First-principles data

LaAl intermetallic (space group #11)
functional: DFT (LDA)
DOS within ~0.4 eV of E_F: 1.176 states/eV per atom

InGa5BSb7 (space group #160)
functional: DFT (LDA)
average volume per atom: 27 Å³/atom

AlBAs2 (space group #160), under uniaxial strain of -3% in the [1-100] direction, other dimensions fixed
functional: hybrid DFT (HSE06)
theoretical direct band gap: 1.393 eV
E(ε) − E(0): 9.784 meV/atom
longitudinal stress in uniaxial tension (+) or compression (−): -5.864 GPa

Sc3C (space group R-3m)
functional: DFT (r2SCAN)
in-plane ρ_0 × λ (⊥ c): 12.65 10⁻¹⁶ Ω m²
out-of-plane (c-axis) ρλ product: 24.60 10⁻¹⁶ Ω m²

Ti2Nb4N3 (space group Cm)
functional: DFT (PBEsol)
DOS within ~0.2 eV of E_F: 0.369 states/eV per atom
polycrystalline shear modulus in the Voigt-Reuss-Hill approximation: 130.7 GPa
E_VRH: 335.2 GPa
VRH Poisson's ratio: 0.283
longitudinal wave speed c_L in a polycrystal: 7.649 km s⁻¹
transverse sound velocity v_t of the polycrystalline aggregate: 4.211 km s⁻¹

potassium silver carbide (KAgC2) (space group #123)
functional: hybrid DFT (HSE06)
remark: without LO-TO splitting
highest optical phonon frequency at Γ: 2049 cm^-1
lab value: highest zone-centre phonon = 1963 cm⁻¹ (Raman)

Pt5In intermetallic (space group #189)
functional: optB86b-vdW
formation enthalpy: -0.2 eV/atom

NiSnF6 (space group R-3), -3% uniaxial strain along [0001]
functional: DD-r²SCANH
magnetic moment: 0.2 Bohr magnetons per atom

gallium aluminum indium antimonide (GaAlIn2Sb4) (space group #8)
functional: hybrid DFT (HSE06)
electron band mass: 0.04 m_0

TiNbMoZn intermetallic (space group #99), under uniaxial strain of -3% in the [001] direction, other dimensions fixed
functional: PET-OMat-S (machine-learned potential)
lowest optical phonon frequency at Γ (imaginary shown as negative): 143.2 cm^-1

CuZrSe2 (space group P-3m1)
functional: PET-MAD-S 1.6 (machine-learned potential)
formation enthalpy: -1.0 eV/atom

rubidium lithium rhodium bromide (Rb2LiRhBr6) (space group #164)
functional: DFT (PBEsol)
remark: doubtful
hole effective mass m_h* harmonically averaged over directions: 2.363 m_0

LaSc2InN (space group P4/mmm)
functional: AM05
formation enthalpy: -1.0 eV/atom

PdPbF6 (space group R-3)
functional: hybrid DFT (HSE06)
remark: doubtful: it relaxed to a cell whose proportions differ from the given one's by over 8%
average volume per atom: 18 Å³/atom

Sn2Se3S (space group #42), cell parameters taken from Pb2Se3S
functional: DFT (PBEsol)
remark: without LO-TO splitting
highest optical phonon frequency at Γ: 336 cm^-1

Mg3Y6Al2In intermetallic (space group #71)
functional: DFT (r2SCAN)
lowest optical phonon frequency at Γ (imaginary shown as negative): 51.21 cm^-1